Computed values

Task: estimate the r2SCAN result for Al₄Ru₆SiGe (space group C2/m) (uniaxial [100] strain of +1%).
Answer: cell length a 8.493 Å, b 5.924 Å, lattice constant c 6.626 Å, theoretical density 8.574 g/cm³, mean nearest-neighbour (NN) spacing 2.542 Å and distance from silicon to the closest atom in its first coordination shell 2.499 Å

Task: estimate the PBEsol result for CoMnN₂ (space group I-42d).
Answer: enthalpy of formation -0.32 eV atom⁻¹

Q: What does r2SCAN give for BaGe6 (space group Cmcm)?
A: The cell length a is 4.092 Å, the b is 12.78 Å, the lattice constant c is 12.85 Å, the theoretical density is 5.663 g/cm³ and the mean nearest-neighbour (NN) spacing is 2.614 Å.
Experimentally, it has a = 4.769, b = 10.777, c = 12.385 Å (293 K, powder X-ray diffraction, on the paper's own axes).

Task: estimate the optPBE-vdW result for YMg₃Te₄ (space group Cmmm).
Answer: calculated band-gap energy 0.00 eV

Task: estimate the r2SCAN result for TaZr2SiGe (space group Pmc21).
Answer: electronic density of states near the Fermi level (within about 0.4 eV) 0.450 states/eV per atom

Q: What does r2SCAN give for Au₄AgBa₂Sb₃ (space group P-4m2)?
A: The cell length a is 4.849 Å, the lattice constant c is 11.06 Å, the theoretical density is 9.809 g/cm³ and the mean nearest-neighbour (NN) spacing is 2.932 Å.

Q: What does HSE06 give for InFe₂Hf (space group P4/mmm) (cell parameters taken from TiFe₂In)?
A: The net magnetization is 0.78 μB per atom.

Task: estimate the PBEsol result for MnUSr₂O₆ (space group Fm-3m).
Answer: average volume per atom 13.7 Å3/atom

Q: What does r2SCAN give for Zr2CN (space group C2/m)?
A: The theoretical density is 6.878 g/cm³, the mean nearest-neighbour (NN) spacing is 2.309 Å, the cell length a is 10.91 Å, the b is 3.290 Å, the lattice constant c is 5.696 Å and the β (conventional cell) is 100.0 °.

Q: What does PBEsol give for InKSe₂ (space group I-42d)?
A: The calculated E_g (direct) is 1.333 eV.
In the lab, InKSe2 (C2/c) shows an optical gap of 2.71 eV (at an unstated temperature, from a Tauc plot of absorption, on a film).

Task: estimate the HSE06+D3(BJ) result for C₆H₂B₂Cl₂S₄ (space group P-1).
Answer: calculated band-gap energy 4.01 eV

Q: What does v2-sregTM give for HfV2Te4 (space group C2/m) (remark: not the ground state)?
A: The net magnetization is 0.65 μB per atom.